Calculated properties

Tl2B4O5(OH)4·H2O [P-1, No. 2] / DFT (r2SCAN) / cell volume per atom 11 Å³/atom
C8H15N3O2S [P-1] / r2SCAN+rVV10 / cell volume per atom 9 Å³/atom
MgMnAu2 [P4/mmm, No. 123] / DFT (r2SCAN) / cell volume per atom 17 Å³/atom
Y4Pd15In [P4/mmm, No. 123] / DFT (r2SCAN) / cell volume per atom 17 Å³/atom
CoIn6Bi2 [P-62m, No. 189] / r2SCAN+rVV10 / cell volume per atom 25 Å³/atom
MgZr2Ni [P4mm] / DFT (r2SCAN) / cell volume per atom 19 Å³/atom
SmFeC2 [Amm2, No. 38] / DFT (r2SCAN) / cell volume per atom 13 Å³/atom
Ca3Pt2As4 [C2/m, No. 12] / DFT (r2SCAN) / cell volume per atom 22 Å³/atom
CeFe9Si4 [I4/mcm, No. 140] / DFT (r2SCAN) / cell volume per atom 13 Å³/atom
Hf2Ta5Fe6 [R-3m] / DFT (r2SCAN) / cell volume per atom 15 Å³/atom
CsRbIn2I6 [R3, No. 146] / r2SCAN+rVV10 / cell volume per atom 44 Å³/atom
K4Ru2H7P4O18 [P2_1/c, No. 14] / DFT (r2SCAN) / cell volume per atom 12 Å³/atom; vs experiment: volume 12.46 Å³/atom (diffraction)